Calculated properties

NiCoO2 (R-3m), on the lattice of PdCoO2 | PBEsol | magnetic moment 0.00 μB per atom
ordered Hf₀.₅Ti₀.₅ (No. 221) | PBEsol | density ρ 9.951 g cm⁻³ | average distance from each atom to its closest neighbor 2.906 Å | a-axis lattice constant 3.355 Å | shortest Ti nearest-neighbor distance 2.906 Å
Ga3AlP4 (Pmm2), -3% uniaxial strain along [001] | PBE+D3(BJ) | directionally averaged hole effective mass (harmonic mean) 0.256 m₀ | strain energy per atom 5.073 meV/atom | uniaxial stress (tension positive) -2.515 GPa
HfSn₃O₈ (No. 115) | r2SCAN | atomic volume 11.2 Å^3/atom
ordered In₀.₇₅Ga₀.₂₅P (No. 160), uniaxial strain ∥ [0001]: -1% | PET-OMat-S (machine-learned potential) | atomic volume 24.9 Å^3/atom
Cu₄SiCO₆ (No. 5), external pressure of 8 GPa | SevenNet-l3i5 (machine-learned potential) | atomic volume 12.4 Å^3/atom
TiSn₂S₃Se₃, ultrathin sheet, uniaxial ε = +0.5% along the shortest lattice translation | r2SCAN (remark: doubtful) | electron affinity (EA) 6.02 eV
GaAl₅P₃As₃ (No. 156), under biaxial strain of +1% in the (0001) plane | r2SCAN | lowest optical phonon frequency at Γ (imaginary shown as negative) 52.47 cm-1 | average high-frequency dielectric constant 8.206 | static refractive index n(0) averaged over directions 2.865
Cu4PdNiSn2 (Pmm2) | r2SCAN | calculated band-gap energy 0.00 eV
SnCO₄ (No. 9), under biaxial strain of +2% in the (001) plane | PBE | calculated minimum direct band gap 2.561 eV
HfTi4Nb2N7 (R3m) | MACE-MPA-0 (machine-learned potential) | elastic stiffness constant C44 168.8 GPa
TiSnS₄ (No. 156), external pressure of 0.5 GPa | PBE+D3(BJ) | electron effective mass 0.74 m₀
Nb (columbium) | LDA | density of states within about 0.2 eV of the Fermi energy 1.455 states/eV per atom | Fermi-surface average of vF 5.819 10⁵ m/s
cubic molybdic anhydride | PET-MAD-S 1.6 (machine-learned potential) | modulus of rigidity (Hill average) 109.2 GPa | Young's modulus (Voigt–Reuss–Hill average) 279.5 GPa | elastic stiffness constant C11 532.9 GPa | elastic stiffness constant C12 50.14 GPa | elastic stiffness constant C44 60.09 GPa | Poisson's ratio (Hill) 0.279
BiGaAsSb (No. 160) | PBEsol (remark: doubtful) | Fermi-surface average of vF 11.21 10⁵ m/s
CdHgSTe (R3m), +0.75% shear strain between [1-100] and [0001] | PBEsol | calculated band-gap energy 0.00 eV
GeO2 (R32) | PBE | a-axis lattice constant 8.508 Å | lattice constant c 8.379 Å | density ρ 2.977 g cm⁻³ | average distance from each atom to its closest neighbor 1.761 Å [experimental value: GeO2 (phase not stated): density = 4.25 g/cm³]
ordered MgGe₀.₅Sn₀.₅O₃ (No. 146) | SevenNet-0+D3(BJ) (machine-learned potential) | modulus of rigidity (Hill average) 75.93 GPa | Young's modulus (Voigt–Reuss–Hill average) 196.2 GPa | elastic stiffness constant C11 298.3 GPa | elastic stiffness constant C12 132.7 GPa | elastic stiffness constant C13 88.18 GPa | elastic stiffness constant C33 227.8 GPa
GdScO₃ (gadolinium scandium oxide) (No. 156) | MACE-MPA-0+D3(BJ) (machine-learned potential) (remark: without LO-TO splitting) | top zone-centre optical mode 541 cm-1 [experimental value: GdScO3 (Pnma): highest zone-centre phonon = 669 cm⁻¹ (single crystal, polarized Raman scattering at room temperature)]
CaMgSi (calcium magnesium silicide) (No. 62), -2.25% (001) biaxial strain, out-of-plane dimension fixed | PBEsol | strain energy per atom 10.22 meV/atom | average of the two in-plane principal stresses (tension taken as positive) -3.364 GPa
Ni₃Pt (No. 166) | PBE | ΔEf 0.02 eV/atom
ordered In₀.₆₂₅Ga₀.₃₇₅S (No. 156) | LDA | calculated minimum direct band gap 0.682 eV
Sc2In3Al2N7 (R3m) | PBEsol | atomic volume 11.0 Å^3/atom
C40 chromium disilicide (No. 180) | SevenNet-0 (machine-learned potential) | atomic volume 11.9 Å^3/atom [experimental value: volume = 12.02 Å³/atom (diffraction)]
Zr₂PtNi (No. 123) | r2SCAN (remark: doubtful: it includes the strain energy of another functional's geometry) | ΔEf -0.66 eV/atom
ordered WSe₁.₇₅Te₀.₂₅ (No. 156), under biaxial strain of -3% in the (0001) plane | PBE0@PBE | calculated minimum direct band gap 2.227 eV
cotunnite (plumbous chloride), under biaxial strain of +3.6% in the (010) plane | rSCAN (remark: doubtful: the k-points may have missed a band edge, or a crossing of bands) | electron effective mass 0.90 m₀
WSSe (No. 187), ordered, space group P6̄m2, 35% unlike pairs | PBE+D3(BJ) | density ρ 8.778 g cm⁻³ | average distance from each atom to its closest neighbor 2.463 Å | a-axis lattice constant 3.215 Å | lattice constant c 24.93 Å
InGaNSb (Pmc21) | r2SCAN | a-axis lattice constant 3.979 Å | unit-cell parameter b 6.895 Å | lattice constant c 6.187 Å | density ρ 6.267 g cm⁻³ | average distance from each atom to its closest neighbor 2.206 Å | shortest Sb nearest-neighbour distance 2.626 Å
L12 Fe₃Pt | PBEsol (remark: without LO-TO splitting) | top zone-centre optical mode 283 cm-1
NbCrC (No. 156) | PBEsol | lowest optical phonon frequency at Γ (imaginary shown as negative) 218.3 cm-1
BiRuTi₂O₆ (No. 146) | SCAN | density of states within about 0.2 eV of the Fermi energy 0.286 states/eV per atom